DFT results

Mo2N (No. 141) / r2SCAN / shear elastic modulus 94 GPa / elastic modulus (E) 257 GPa; vs experiment: Mo2N (fcc, Fm-3m): Young's modulus = 401 GPa (film, nanoindentation)
HgIn2Se3 (R3m) / r2SCAN+rVV10 / shear elastic modulus 11 GPa / elastic modulus (E) 30 GPa
YNbNi2Sn2 (No. 160) / r2SCAN / shear elastic modulus 70 GPa / elastic modulus (E) 173 GPa
ScHf5Si4 (No. 38) / r2SCAN / shear elastic modulus 96 GPa / elastic modulus (E) 234 GPa
Y4Al4O11 (No. 1) / r2SCAN / shear elastic modulus 114 GPa / elastic modulus (E) 283 GPa
Cr3GaC2 (No. 194) / r2SCAN / shear elastic modulus 66 GPa / elastic modulus (E) 172 GPa
Cr3Te4 (No. 12) / r2SCAN / shear elastic modulus 29 GPa / elastic modulus (E) 73 GPa
BaY2Se4 (No. 62) / r2SCAN+rVV10 / shear elastic modulus 30 GPa / elastic modulus (E) 77 GPa
AgPt2Se3 (No. 164) / r2SCAN+rVV10 / shear elastic modulus 26 GPa / elastic modulus (E) 69 GPa
HfZnAl (No. 74) / r2SCAN / shear elastic modulus 93 GPa / elastic modulus (E) 224 GPa
SrNi2Si2N (No. 139) / r2SCAN / shear elastic modulus 62 GPa / elastic modulus (E) 161 GPa
γ-Fe2SiO4 / r2SCAN+U / shear elastic modulus 71 GPa / elastic modulus (E) 190 GPa; vs experiment: shear modulus = 73.6 GPa (ultrasonic interferometry); Fe2SiO4 (Pnma): Young's modulus = 141 GPa (296 K, from the bulk modulus and Poisson's ratio measured by Chung)